With HSE06, we obtain for the (001) surface of RhNi4Cu4 (space group I4/mmm) (5.3 Å film) a net spin moment of 0.5 μB per atom. With r2SCAN, we obtain for WMoY<sub>2</sub>As<sub>6</sub> (space group Pm, #6) an atomic volume of 30 Å³/atom. Calculations on the (1 1 0) surface plane of CoMo<sub>4</sub>Nb<sub>5</sub> (space group P4/mmm, #123) (film thickness 4.5 Å) with r2SCAN yield a specific surface energy of 2.6 J/m^2. With HSE06, we obtain for P substituting for C (site 2 of 2) in AgC2O2 (space group P21/c) (6.25% P) a calculated HOMO-LUMO gap of 1.514 eV, a total spin moment m<sub>s</sub> of the cell of 1 Bohr magnetons and a maximum site-projected spin moment of 0.205 Bohr magnetons. With HSE06, we obtain for BiAu<sub>2</sub>Sr<sub>2</sub> (space group P4/mbm, #127) an electronic density of states near the Fermi level (within about 0.4 eV) of 0.445 states/eV per atom. With LDA, we obtain for the (11-20) surface plane of AlZr<sub>2</sub>C (space group R-3m, #166) (film thickness 9.9 Å) a WF of 3.3 eV. Calculations on Bi incorporated on the Te sublattice in HfCu<sub>2</sub>Rb<sub>2</sub>Te<sub>4</sub> (space group C222, #21) (1 in every 16 substituted) with PET-OMat-S (machine-learned potential) yield a substitution energy E<sub>sub</sub> of 1.9 eV. Calculations on a nanosheet of ordered WS<sub>1.5</sub>Te<sub>0.5</sub> (space group C2/m, #12) (1 monolayer) with r2SCAN-L (remark: doubtful) yield an IP of 5.8 eV. Calculations on a neutral native Hg interstitial in Hg<sub>2</sub>Cd<sub>5</sub>Se<sub>7</sub> (space group P1, #1) (28-atom supercell, referenced to the pure elements) with WC (remark: doubtful: it includes the strain energy of another functional's geometry) yield a formation enthalpy of 1.7 eV. With PBEsol+SOC, we obtain for the (1 1 0) surface plane of Ni<sub>2</sub>PtRh (space group P4mm, #99) (film thickness 3.8 Å) a specific surface energy of 2.5 J/m^2. Calculations on Al<sub>2</sub>InP<sub>2</sub>Sb (space group P3m1, #156) with HSE06 (remark: doubtful) yield a calculated band gap of 0.2 eV. Calculations on a nanosheet of TiP<sub>2</sub>O<sub>6</sub>F<sub>2</sub> (space group P-3m1, #164) (1 monolayer) with LDA yield a m<sub>e</sub>* of 0.88 m_e. Calculations on Ta incorporated on the Ti sublattice in Al<sub>5</sub>NiTi (space group R3m, #160) (1 in every 4 substituted) with HSE06 (remark: doubtful: it includes the strain energy of another functional's geometry) yield a substitution energy E<sub>sub</sub> of 0.0 eV. With r2SCAN+rVV10, we obtain for neutral Ti on the Bi site in Bi<sub>2</sub>CuTi<sub>4</sub> (space group C2/c, #15) (28-atom supercell, referenced to the pure elements) a formation enthalpy of 1.7 eV. With r2SCAN, we obtain for a neutral As vacancy (next to 4 B) in Ga2AlB2As5 (space group R3m) (30-atom cell) a total spin moment m<sub>s</sub> of the cell of 1 Bohr magnetons and a maximum site-projected spin moment of 0.339 Bohr magnetons. With PET-MAD-S 1.6 (machine-learned potential), we obtain for Cd<sub>4</sub>Zn<sub>2</sub>Mg<sub>3</sub>Se<sub>9</sub> (space group Cm, #8) a B<sub>0</sub> of 51 GPa. With r2SCAN+D3(BJ), we obtain for GaAlLi<sub>2</sub>Te<sub>4</sub> (space group I-4, #82) (remark: doubtful: it includes the strain energy of another functional's geometry) a mixing energy relative to LiGaTe<sub>2</sub> and LiAlTe<sub>2</sub> in the I-42d structure of 0.696 meV/atom. Calculations on a neutral missing C atom in HfTiCN (space group P4/mmm, #123) (32-atom supercell, referenced to the pure elements) with MACE-MPA-0 (machine-learned potential) yield a formation enthalpy of 1.5 eV. With HISS, we obtain for the (1 0 0) surface plane of Sn<sub>3</sub>In (space group I4/mmm, #139) (film thickness 4.7 Å) a calculated band gap of 0.0 eV. Measurements on WNiO4 (P2/c) find an ordered moment of 2.25 μB (single crystal, for Ni, single-crystal neutron diffraction). Calculations on WNiO<sub>4</sub> (space group P2/c, #13) with HLE17 (remark: not the ground state) yield a maximum site-projected spin moment of 1.623 Bohr magnetons. Calculations on MoTa<sub>2</sub> (space group C2/m, #12) with EAM (force field) yield an atomic volume of 17 Å³/atom. Calculations on the (0 0 1) surface plane of Al<sub>2</sub>Zn<sub>2</sub>Au<sub>5</sub> (space group C2/m, #12) (film thickness 20.7 Å) with PBEsol yield an electronic density of states near the Fermi level (within about 0.2 eV) of 0.253 states/eV per atom. Calculations on the (11-20) surface of SrPtZn (space group P-6m2) (6.5 Å film) with optB88-vdW (remark: doubtful: it includes the strain energy of another functional's geometry) yield a specific surface energy of 1.0 J/m^2. Calculations on Ge incorporated on the Ga sublattice in GaZnTi<sub>6</sub> (space group Pm-3, #200) (1 in every 4 substituted) with TM (remark: doubtful: it includes the strain energy of another functional's geometry) yield a substitution energy E<sub>sub</sub> of -0.5 eV. Calculations on Bi substituting for Sb in CdInSbTe (space group R3m) (1 in 7) with HISS+SOC yield a calculated largest energy gap near the Fermi level of 0.608 eV and a calculated HOMO-LUMO gap of 0.608 eV. With PBEsol, we obtain for a (001) thin film of Bi<sub>4</sub>Pt<sub>2</sub>Rh (with a thickness of about 12 Å, orientation given in the ordered crystal's own axes) an a of 4.157 Å, a lattice parameter b of 13.15 Å, a mean nearest-neighbour distance of 2.693 Å and a separation of the outermost nuclei along the surface normal of 11.23 Å. Calculations on Cl substituting for F in HfVF6 (space group Fm-3m) (16.7% Cl) with PBEsol yield a total spin moment m<sub>s</sub> of the cell of 3 Bohr magnetons and a maximum site-projected spin moment of 2.303 Bohr magnetons. Calculations on the (1 0 0) surface plane of Bi<sub>2</sub>Co<sub>2</sub>TaSc (space group Pmn2<sub>1</sub>, #31) (film thickness 6.4 Å) with r2SCAN yield a specific surface energy of 1.6 J/m^2. Calculations on the (10-10) surface of LuPdAl (space group P-62m) (6.2 Å film) with r2SCAN yield a specific surface energy of 1.7 J/m^2. With HSE06, we obtain for the (10-10) surface of C14 TiZn2 (space group P63/mmc) (8.6 Å film) (remark: doubtful: it includes the strain energy of another functional's geometry) a specific surface energy of 1.6 J/m^2. Calculations on the (10-10) surface plane of hexagonal Na<sub>3</sub>P (space group P6<sub>3</sub>/mmc, #194) (film thickness 4.3 Å) with r2SCAN yield a calculated band gap of 0.2 eV. With PBEsol, we obtain for the (0 1 0) surface plane of AlYN<sub>2</sub> (space group Pna2<sub>1</sub>, #33) (film thickness 10.5 Å) a CBM depth below vacuum of 1.9 eV.